DFT results

| Compound | Symmetry | System | Theory | Remark | Result | measured |
|---|---|---|---|---|---|---|
| Si2C3 | R3m | - | DFT-LDA | - | DOS within ~0.2 eV of E_F 0.133 states/eV per atom | - |
| ordered Hf₀.₅Zr₀.₅Br₄ | P2 | on the lattice of HfZrCl8 | DFT (PBE) | - | m_h* (harmonic average over directions) 0.733 m_0 | - |
| antifluorite K2PtCl6 | Fm-3m | - | PBE0@PBE | - | calculated bandgap energy 3.88 eV | - |
| CaPbHf2O6 | Amm2 | - | SevenNet-l3i5 (machine-learned potential) | - | cell volume per atom 13.9 Å³/atom | - |
| paraelectric LN | R-3c | - | DFT (PBE) | - | cell volume per atom 10.8 Å³/atom | volume = 10.29 Å³/atom (diffraction) |
| NbPtS₄ (niobium platinum sulfide) | - | nanosheet, +2.4% biaxial strain in its plane | PET-OMat-S (machine-learned potential) | - | total energy per atom referenced to zero strain 7.841 meV/atom; mean in-plane stress (σ_xx + σ_yy)/2 (negative in compression) 1.460 N/m | - |
| TiZn₂ intermetallic | P6₃/mmc | - | DFT (PBE) | doubtful | DOS within ~0.4 eV of E_F 0.677 states/eV per atom; largest local magnetic moment (spin contribution) 0.890 Bohr magnetons | - |
| In₂GaP₃ (indium gallium phosphide) | Imm2 | +6.75% shear strain between [010] and [001] | MACE-MPA-0 (machine-learned potential) | - | lowest optical phonon frequency at Γ (imaginary shown as negative) 73.17 1/cm | - |
| Al2PAs | R3m | - | RPBE | - | electron band mass 0.35 m_0 | - |
| AuCuI₂ (gold copper iodide) | P3m1 | - | DFT (PBEsol) | - | calculated direct band gap 0.170 eV | - |
| ordered SnSe₀.₅S₀.₅ | P4/mmm | - | DFT (PBE) | - | ΔH_f -0.41 eV/atom | - |
| nickel | - | - | DFT (PBEsol) | doubtful | C12 182.4 GPa; ν (Hill average) 0.291; aggregate compressional wave velocity V_P 6.327 km s⁻¹ | C12 = 147.3 GPa (fcc), Poisson's ratio = 0.312 (fcc), longitudinal speed of sound = 5630 m/s (from measured elastic properties) |
| TaCuAl₂ intermetallic | I4/mmm | - | DFT (PBEsol) | - | cell volume per atom 15.1 Å³/atom | - |
| hexagonal close-packed tin | - | at 4.5 GPa | DFT (PBE) | - | volumetric strain -7.632 % | - |
| tungsten disulphide | P6₃/mmc | +0.75% uniaxial strain along [1-100] | GFN1-xTB (tight binding) | - | m_h* (harmonic average over directions) 0.629 m_0; total energy per atom referenced to zero strain 0.572 meV/atom; uniaxial stress (tension positive) 1.419 GPa | WS2 (single layer, P63/mmc): hole mass = 0.39 m_e (monolayer, film, 300 K, parabolic fit of ARPES bands) |
| NbWMo2Se8 | Pmm2 | - | DFT (PBEsol) | doubtful | DOS within ~0.4 eV of E_F 0.282 states/eV per atom | - |